First-principles data

r2SCAN gives Ni7PdAl4 in Pm a mean distance between the palladium site and the 12 closest atoms of 2.591 angstrom.
TPSS gives intermetallic Ca3Y in P4/nmm an average DOS within approximately ±0.2 eV of the Fermi level of 1.374 states/eV per atom.
PBEsol gives the scandium carbide Sc6C in P-31m a lowest ω_opt(Γ) (< 0 if imaginary) of 133.0 cm^-1.
HSE06+D3(BJ) predicts that Hf2S3Te in C2/m (uniaxial strain ε = +2% along [010]) has a theoretical Eg^dir of 0.916 eV.
PBEsol predicts that intermetallic WCo4Ga3 in P4/mmm has a lowest ω_opt(Γ) (< 0 if imaginary) of 85.52 cm^-1.
PBEsol predicts that ScGa2 in P6/mmm has a volume of 17.1 Å3/atom. Experimentally, ScGa2 (Imma) has a volume of 18.06 Å³/atom (diffraction).
HSE06 gives pentavanadium octasulfide (V5S8) in C2/m (under biaxial strain of +1.5% in the (100) plane) a highest spin moment of any atom of 1.978 μ_B. When unstrained V5S8 (C2/m) is measured, the ordered moment is 1.5 μB (for V, neutron diffraction).
r2SCAN predicts that intermetallic BaSrSn4 in P2/m has an average DOS within approximately ±0.2 eV of the Fermi level of 0.062 states/eV per atom.
MACE-MPA-0+D3(BJ) (machine-learned potential) gives Cd2O4S in P2/c (remark: doubtful; without LO-TO splitting) a highest optical phonon frequency at Γ of 1079 cm^-1.
MACE-MPA-0 (machine-learned potential) predicts that the cadmium zinc oxide CdZn4O5 in Immm has a bulk modulus B of 158 GPa.
r2SCAN gives Cu2SSiTe3Zn in Pc a heat of formation of -0.31 eV/atom.
WC gives the strontium lutetium bismuth oxide Sr2LuBiO6 in C2/m (remark: doubtful) a conduction-band effective mass of 0.47 m0.
mBJ gives B3 beryllium telluride (+1.6% equibiaxial strain in (111), other strain components zero) a conduction-band effective mass of 0.41 m0.
r2SCAN gives the vanadium chromium gallium carbide VCrGaC in P-3m1 an average DOS within approximately ±0.4 eV of the Fermi level of 0.642 states/eV per atom and a total energy with respect to the P63mc-ordered phase of -5.049 meV/atom.
LDA predicts that SnSi5C6 in R3 (-1% uniaxial strain along [0001]) has a theoretical Eg^dir of 2.645 eV.
N12 predicts that intermetallic Ni2Al3 in I4/mmm (uniaxial strain ε = +2.4% along [100]) has a volume of 12.3 Å3/atom.